{"compound": "Sr2P2O7", "space_group": "C2/m", "method": "PBEsol", "volume [Å³/atom]": 14.7, "experiment": "Sr2P2O7 (Pna21): volume 14.42 Å³/atom (diffraction)"}
{"compound": "MnAsS4", "system": "neutral V(Mn) in a sheet, relative to the pure elements, supercell of 36 atoms", "method": "HSE06", "remark": "doubtful: it includes the strain energy of another functional's geometry", "formation energy [eV]": 4.65}
{"compound": "Ga4Al6P5Sb5", "space_group": "Cm", "method": "HSE06", "lattice constant a [Å]": 33.64, "lattice constant b [Å]": 4.117, "lattice constant c [Å]": 7.122, "β of the conventional cell [°]": 94.07}
{"compound": "Cr2Mn3Al", "space_group": "P4/mmm", "system": "(110) surface, 5.9 Å film", "method": "r2SCAN", "remark": "doubtful", "work function [eV]": 4.75}
{"compound": "Ca4IrO6", "space_group": "R-3c", "system": "Si(O), 1 out of 24", "method": "PBEsol", "substitution energy [eV]": 4.88}
{"compound": "Cd3SSe2", "space_group": "P31m", "system": "P(Se) (site 2 of 2), 1 out of 12", "method": "r2SCAN", "substitution energy [eV]": 2.47}
{"compound": "Ti2WCr3", "space_group": "P4/mmm", "method": "PBEsol", "volume [Å³/atom]": 13.4}
{"compound": "In2Se", "system": "(001)-oriented film, around 9 angstroms thick, outermost indium swapped out for lithium", "method": "WC", "density of states within about 0.2 eV of the Fermi level [states/eV per atom]": 0.106}
{"compound": "CsB3H8", "space_group": "Cmcm", "system": "C substituting for B (5-fold site), 1 in 18", "method": "HSE06", "mean distance from the doped site to its 2 nearest neighbours [Å]": 1.094, "change in volume per atom [%]": 0.524}
{"compound": "CrMnO4", "space_group": "Cmcm", "system": "Fe substituting for Cr, 1 in 6", "method": "HSEsol", "remark": "not the ground state; doubtful: the cell's symmetry or starting geometry may have kept it from a lower structure", "calculated widest gap near the Fermi level [eV]": 1.336, "calculated gap between filled and empty levels [eV]": 1.336}
{"compound": "La4PdSn3", "space_group": "Pmm2", "system": "neutral Sn(La) (next to 2 La, 2 Pd and 5 Sn), calculated in a cell of 32 atoms", "method": "r2SCAN+SOC", "density of states within about 0.4 eV of the Fermi level [states/eV per atom]": 0.783}
{"compound": "YHfSb", "space_group": "P4/nmm", "method": "TM", "volume [Å³/atom]": 24.4}
{"compound": "Sr2Ca6Ir", "space_group": "Fm-3m", "system": "(1 1 1) face, 13.0 Å thick", "method": "r2SCAN", "mean distance to the nearest neighbour [Å]": 3.032, "distance between the film's outermost nuclei [Å]": 9.832, "shortest distance between two atoms [Å]": 2.730}
{"compound": "Ca3YNi8", "space_group": "Cm", "system": "neutral Y(Ca) (next to 3 Ca, 12 Ni and 1 Y), relative to the pure elements, supercell of 36 atoms", "method": "LDA", "remark": "doubtful: it includes the strain energy of another functional's geometry", "formation energy [eV]": -0.89}
{"compound": "Ag2SbAsSe2", "space_group": "Pmn21", "method": "LDA", "remark": "doubtful: it includes the strain energy of another functional's geometry", "formation energy [eV/atom]": 0.06}
{"compound": "pyrochlore In2Si2O7", "system": "Mo(Si), 1 out of 8", "method": "HSE06", "calculated widest gap near the Fermi level [eV]": 1.556, "calculated gap between filled and empty levels [eV]": 1.556, "net spin moment of the cell [μB]": 2, "largest spin moment on one atom [μB]": 1.223}
{"compound": "KBiTe2", "space_group": "R-3m", "method": "HSE06", "calculated smallest direct gap [eV]": 1.861}
{"compound": "MoMnAs", "space_group": "F-43m", "system": "(110) surface, 11.9 Å film", "method": "PBEsol", "remark": "doubtful", "surface energy [J/m2]": 2.40}
{"compound": "Ca3ZrPd4", "space_group": "P4/mmm", "system": "(110) surface, 12.0 Å film", "method": "vdW-DF3-opt1", "calculated band gap [eV]": 0.00}
{"compound": "Hf3RuCu2", "space_group": "P4/mmm", "method": "PET-OMAD-S (machine-learned potential)", "volume [Å³/atom]": 16.5}
{"compound": "YScIrNi", "space_group": "F-43m", "system": "(1 1 0) face, 9.2 Å thick", "method": "HISS", "density of states within about 0.2 eV of the Fermi level [states/eV per atom]": 0.401}
{"compound": "TiVW", "space_group": "P4/nmm", "system": "(100) surface, 6.2 Å film", "method": "HSE06", "remark": "doubtful: it includes the strain energy of another functional's geometry", "surface energy [J/m2]": 2.72}
{"compound": "Ti5NbTa2C6", "space_group": "Amm2", "method": "MS0", "remark": "doubtful: it includes the strain energy of another functional's geometry", "formation energy [eV/atom]": -0.73}
{"compound": "AuCu3", "space_group": "P63/mmc", "system": "neutral Cu(Au), calculated in a cell of 24 atoms", "method": "LDA", "remark": "doubtful", "density of states within about 0.4 eV of the Fermi level [states/eV per atom]": 0.332}
{"compound": "HgS", "space_group": "Cmc21", "method": "r2SCAN", "volume [Å³/atom]": 26.1, "experiment": "HgS (F-43m): volume 25.05 Å³/atom (diffraction)"}
{"compound": "YCr6Ge6", "space_group": "P6/mmm", "system": "(10-11) face, 3.9 Å thick", "method": "PBEsol", "work function [eV]": 4.68}
{"compound": "ScAl5N6", "space_group": "P-4m2", "system": "neutral V(Sc), calculated in a cell of 48 atoms", "method": "r2SCAN", "calculated widest gap near the Fermi level [eV]": 1.780, "calculated gap between filled and empty levels [eV]": 0.000}
{"compound": "WRh3Al2", "space_group": "P4/mmm", "system": "(101) surface, 11.0 Å film", "method": "r2SCAN", "work function [eV]": 3.98}
{"compound": "K3ScTa2O9", "space_group": "P-3m1", "method": "LDA", "density of states within about 0.4 eV of the Fermi level [states/eV per atom]": 0.535}
{"compound": "Pb4SnTe5", "space_group": "I4/mmm", "method": "PBEsol", "volume [Å³/atom]": 33.0}
{"compound": "Ag2CO3", "space_group": "P21/m", "method": "r2SCAN", "formation energy [eV/atom]": -0.87, "experiment": "formation enthalpy -0.8741 eV/atom (298 K)"}
{"compound": "In2NP", "space_group": "P3m1", "system": "Sn substituting for P (site 3 of 4), 25% Sn", "method": "LDA", "remark": "doubtful", "net spin moment of the cell [μB]": 0.161, "largest spin moment on one atom [μB]": 0.040}